DFT results

Q: What does r2SCANh give for trigonal Pb3Zn3(TeO6)(PO4)2 [P321, #150]?
A: The high-frequency dielectric constant ε_∞ is 3.56, the frequency of the softest optical mode at the Brillouin-zone center is 41 cm-1 and the highest zone-centre phonon wavenumber with the longitudinal-optical (LO) correction is 1122 cm-1.

Task: estimate the r2SCAN result for hexagonal Mo7B3 [P63mc, #186].
Answer: ΔH_f -0.24 eV/atom

Q: What does HSE06+D3 give for orthorhombic GeAsSe [Pnna, #52]?
A: The ΔH_f is -0.18 eV/atom.

Q: What does r2SCAN give for Ca4GdBi3 [P-31m]?
A: The largest local moment is 7.49 Bohr magnetons, the saturation magnetization is 0.01 T, the unsigned degree of spin polarisation at E_F is 0.00 % and the energy gain of the FM state over the most stable alternative spin configuration is -8 meV per magnetic atom.

Task: estimate the HSE06 result for tetragonal CaCu2O2 [P41212, #92].
Answer: calculated E_g (direct) 3.09 eV

Q: What does r2SCAN give for In4AsP3 [Amm2]?
A: The electronic part of the relative permittivity at the r²SCAN level is 10.42.

Task: estimate the HSE06 result for tetragonal Mg2HgZnS4 [I-42m, #121].
Answer: net magnetic moment μ 0.00 μ_B/atom

Task: estimate the r2SCAN+rVV10 result for rhombohedral K2Sn2O3 [R-3m].
Answer: V/N 20.7 Å3/atom
Experiment gives K2Sn2O3 (R-3m) a volume of 21.28 Å³/atom (diffraction).

Task: estimate the Boltzmann transport with scattering in proportion to the density of states (r2SCAN's bands fitted to HSE06's, with spin-orbit coupling) result for MoTe2 [R3m] (temperature: 900, bands: hse06, doping: 21).
Answer: n-type Seebeck coefficient S (n = 10²¹ cm⁻³, T = 900 K, τ⁻¹ ∝ DOS) -56 uV/K and Seebeck coefficient α with DOS-proportional scattering at a p-type doping level of 10²¹ cm⁻³ and 900 K 120 uV/K

Q: What does r2SCAN give for a (0 0 1)-oriented orthorhombic RuGa2 surface [Fddd, #70]?
A: The specific surface energy is 1.81 J/m².

Q: What does r2SCAN give for monoclinic Sr5Ge2N6 [C2/c, #15]?
A: The lattice thermal conductivity along the most conductive direction at 300 K (BTE, r2SCAN) is 1.27 W/mK.

Q: What does r2SCAN+rVV10 give for a (1 1 4)-oriented tetragonal HgBeTe2 surface [I-42d, #122]?
A: The specific surface energy is 0.53 J/m².